Computed values

Crystal & Space group & System & Method & Remark & Work function [eV] & lab value \\
\hline
(110) PtCuAl4 surface & Cmme & film 8.9 angstroms in thickness & DFT-PBE & - & 4.48 & - \\
(10-10) hcp Ru surface & P63/mmc & film 7.0 angstroms in thickness & optB88-vdW & - & 5.19 & work function = 4.6 eV (single crystal, (10-10) face, recommended from several methods) \\
MnP-type PdSi & Pnma & (001) surface, 12.2 Å film & DFT-PBEsol & - & 4.62 & - \\
Ta2SSe3 & R3m & sheet, 1 layer thick & PBE+D3(BJ) & - & 5.50 & - \\
aurostibite (AuSb2) & - & (001) surface plane, film 10.2 angstroms in thickness & r2SCAN+D4 & - & 4.39 & - \\
(100) CeRh2P2 surface & P4/nmm & film 6.2 angstroms in thickness & DFT-PBEsol & - & 4.01 & - \\
(111) fcc Ni surface & - & film 8.1 angstroms in thickness & DFT-PBE & - & 5.06 & work function = 5.22 eV (fcc, single crystal, (111) face, thermionic emission) \\
TaSnSe4 & C2/m & sheet, number of layers: 2 & r2SCAN+rVV10 & - & 5.51 & - \\
beta-FeB & Pnma & (010) surface, 5.9 Å film & DFT-PBE & - & 4.86 & FeB (Pnma): work function = 3.6 eV \\
ZrSnS2Se2 & Pm & sheet, 1 layer thick & DFT (LDA) & doubtful & 6.04 & - \\
(001) Fe surface & Fm-3m & film 8.5 angstroms in thickness & DFT (LDA) & doubtful & 5.24 & Fe (Im-3m): work function = 4.67 eV ((001) face) \\
(100) IrPtSi2 surface & Pmn21 & film 3.5 angstroms in thickness & DFT-PBE & - & 4.66 & - \\
(111) body-centered cubic Mo surface & - & film 7.3 angstroms in thickness & DFT-PBE & - & 4.08 & work function = 4.3 eV (single crystal, (111) face, thermionic emission) \\
HgIn2 & - & (100) film, ~9 Å thick, outermost Hg replaced by Au & DFT-PBEsol & - & 4.16 & - \\
WRuO4 & Cmmm & (100) surface, 6.8 Å film & DFT-r2SCAN & - & 5.82 & - \\
(010) TaNb surface & Cmmm & film 4.6 angstroms in thickness & DFT-r2SCAN & - & 4.56 & - \\